Calculated properties

fluorite-type BaF2 / PET-OMAD-S (machine-learned potential) / bulk modulus K: 63 GPa; vs lab value: bulk modulus 58.12 GPa (fluorite, 298 K, adiabatic, pulse superposition)
α-Li2O, -2% (001) biaxial strain / PBE+D3 / average volume per atom: 8 Å³/atom; vs lab value: unstrained Li2O (Fm-3m): volume 8.22 Å³/atom (diffraction)
Ti2CN (R3m) / DFT (r2SCAN) / formation energy from the elements: -1.1 eV per atom
AgRhCu2 (P3m1) / DFT (r2SCAN) / C13: 105.4 GPa / C33: 256.8 GPa / C44: 39.93 GPa / orientationally averaged unscreened plasma frequency: 6.554 eV / ab-plane unscreened plasma frequency: 7.121 eV / ω_p ∥ c: 5.237 eV
dolomite (MgCaC2O6) / DFT (PBEsol) / calculated lowest direct bandgap: 5.433 eV
tetragonal Pt2Si, [100]–[001] shear strain: +3.38% / DFT (PBEsol) (remark: doubtful: the differences between the cells may be largely numerical noise or rounding) / intrinsic resistivity at 300 K: 4 micro-ohm cm; vs lab value: Pt2Si (I4/mmm): resistivity 35.2 μΩ cm (film, 295 K, four-point probe)
AlSb (F-43m), +2.25% uniaxial strain along [111] / DFT (LDA) (remark: doubtful) / electron effective mass m*: 0.16 mₑ; vs lab value: unstrained AlSb (F-43m): electron mass 0.3 m_e (approximate)
TaYS4 (P2/c) / DFT (PBEsol) / ρ: 5.231 g/cm3 / ⟨d_NN⟩: 2.436 Å / unit cell dimension a: 6.178 Å / lattice parameter b: 6.538 Å / cell parameter along the c axis: 6.443 Å / β (conventional cell): 103.8 degrees
GaAl2N3 (Immm) / DFT (r2SCAN) (remark: without LO-TO splitting) / maximum zone-center phonon frequency (no LO-TO splitting): 674 cm⁻¹
rhombohedral GeTe, at a pressure of 4.5 GPa / DFT (PBEsol) (remark: without LO-TO splitting) / maximum zone-center phonon frequency (no LO-TO splitting): 98 cm⁻¹; vs lab value: GeTe (rhombohedral, R3m) at ambient pressure: highest zone-centre phonon 122 cm⁻¹ (A1 mode, Raman)
TaTiCo6 (P-6m2) / DFT (PBEsol) / intrinsic resistivity at 300 K: 19 micro-ohm cm
YInSc2N4 (Cmmm) / DFT (PBEsol) / electron effective mass m*: 0.28 mₑ
AlBPSb (P3m1) / DFT (r2SCAN) / m_h* (harmonic average over directions): 0.270 mₑ
ReC2 (P63/mmc), keeping the ReB2 lattice / DFT (PBE) / DOS near E_F (about ±0.2 eV): 0.599 states/eV per atom
cubic Na3SbSe4 (I-43m), +1% biaxial strain in the (001) plane / DFT (PBEsol) / softest optical mode frequency at q = 0 (negative if unstable): 56.87 cm⁻¹
AlCu2Ag (P-3m1) / DFT (PBEsol) / softest optical mode frequency at q = 0 (negative if unstable): 73.98 cm⁻¹ / phonon-limited basal-plane resistivity at 300 K: 5.644 micro-ohm cm / phonon contribution to the c-axis resistivity at 300 K: 6.290 micro-ohm cm / total EPC strength λ: 0.260 / 300 K electron mean free path: 17.77 nm